{"formula": "B4 Ce1", "sg": "P4/mbm", "xc": "LAK", "average volume per atom [Å³/atom]": 10.8, "experimental value": "volume 10.62 Å³/atom (diffraction)"}
{"formula": "fluorite CaF2", "xc": "AM05", "lattice parameter along the a axis [angstrom]": 5.448, "experimental value": "a = 5.46 Å (cubic)"}
{"formula": "Cu2 Ni1 Sn1", "sg": "Fm-3m", "xc": "DFT (PBE)", "ΔE_f [eV atom⁻¹]": 0.05, "experimental value": "Cu2 Ni1 Sn1 (alloy, Fm-3m): formation enthalpy -56.39 kJ/mol, or -0.1461 eV/atom (298 K, tin solution drop calorimetry)"}
{"formula": "Mn2 Mo3 O8", "sg": "P63mc", "xc": "BLYP", "calculated band gap [eV]": 0.71}